Simulation summary

With PET-OMat-S (machine-learned potential), we obtain for D023 HfAl3 a V/N of 17.2 Å3/atom.

Calculations on Mn3Ag2Al5 [P4/mmm] with PBEsol yield a V/N of 14.1 Å3/atom.

With PBEsol, we obtain for NdNiPdAl3 [P6_3/mmc, No. 194] (-0.5% biaxial strain in the (0001) plane) a V/N of 16.8 Å3/atom.

With MACE-MPA-0 (machine-learned potential), we obtain for HfTaNb2C4 [C2/m, No. 12] (-2% biaxial strain in the (001) plane) a V/N of 11.3 Å3/atom.

Calculations on InGaSb2 [Pmn2_1, No. 31] with PBEsol yield a V/N of 32.0 Å3/atom.

Experiment gives Ti (Im-3m) a volume of 17.68 Å³/atom (298 K, diffraction). Calculations on beta-Ti with PBEsol yield a V/N of 16.4 Å3/atom.

With PET-OMat-S (machine-learned potential), we obtain for PbSi5 [C2/m, No. 12] (+2% biaxial strain in the (010) plane) a V/N of 24.0 Å3/atom.

Calculations on TaSiC2 [P3m1] (P3m1 order with 12% unlike pairs) with PET-OMAD-S (machine-learned potential) yield a V/N of 12.2 Å3/atom.

Calculations on PbGe3 [Cmcm, No. 63] with r²SCAN yield a V/N of 27.2 Å3/atom.

Calculations on Na2TaNbO6 [P4/mmm] (-1.5% uniaxial strain along [100]) with PBEsol yield a V/N of 12.2 Å3/atom.

With LAK, we obtain for ScRuGe [P-62m] (-1.2% biaxial strain in the (0001) plane) a V/N of 16.5 Å3/atom.

With PBEsol, we obtain for CdZn3F8 [C2/m, No. 12] a V/N of 12.5 Å3/atom.

Calculations on Bi2O2Te [I4/mmm] with PBEsol yield a V/N of 19.9 Å3/atom.

With PET-OMat-S+D3(BJ) (machine-learned potential), we obtain for CdI2-type MgBr2 [P-3m1, No. 164] (-1% biaxial strain in the (0001) plane) a V/N of 25.9 Å3/atom.

Calculations on Ru3Co [P-6m2] (+1% biaxial strain in the (0001) plane) with PET-OMat-S (machine-learned potential) yield a V/N of 13.3 Å3/atom.

With PBEsol, we obtain for MgCd2ZnS4 [P3m1, No. 156] a V/N of 22.8 Å3/atom.